## YAgSeTe [Cmm2], neutral Te-on-Se antisite, 32-atom cell, from the pure elements
PBEsol results
formation energy: 0.67 eV

## RaIrPtSe2O4 [C2, No. 5]
r2SCAN results
mean distance from O to its 2 nearest neighbours: 2.016 Å
mean distance from Se to its 2 nearest neighbours: 2.433 Å

## zircon-type ScVO4 [I41/amd]
HSE06 results
calculated band gap: 4.25 eV
measured: optical gap 3.49 eV (77 K, lowest band of the luminescence excitation spectrum)

## WGeSi [Fmm2, No. 42], Si-site As (site 2 of 3), 1 in 12
MGGAC results
density of states within about 0.4 eV of the Fermi level: 0.164 states/eV per atom

## Nb3S4 [P63/m, No. 176]
PBEsol results
formation energy: -1.27 eV/atom

## LiThNSe [R-3m]
PBEsol results
calculated widest gap near the Fermi level: 1.633 eV
calculated gap between filled and empty levels: 1.633 eV

## Y5Ir2In4 [Pbam, No. 55]
HSE06 results
density of states within about 0.4 eV of the Fermi level: 0.424 states/eV per atom

## rock-salt GaN [Fm-3m, No. 225]
r2SCAN results
calculated band gap: 1.10 eV
measured: GaN (wurtzite, P63mc): band gap 3.42 eV

## CaSn2Br6 [C2/m, No. 12], 2D sheet, 3 layers
LDA results
electron affinity: 4.40 eV

## ZrCu2Ga [Fm-3m]
PBEsol results
volume: 14.5 Å³/atom

## Ir2S3 (010) [Pbcn, No. 60], 6.0 Å film
vdW-DF2 results
remark: doubtful: it includes the strain energy of another functional's geometry
surface energy: 1.10 J/m2

## La4GaSn3 [Pmm2, No. 25], Sn-site Zn (site 2 of 3), 1 in 12
vdW-DF-cx results
remark: doubtful: it includes the strain energy of another functional's geometry
substitution energy: 1.66 eV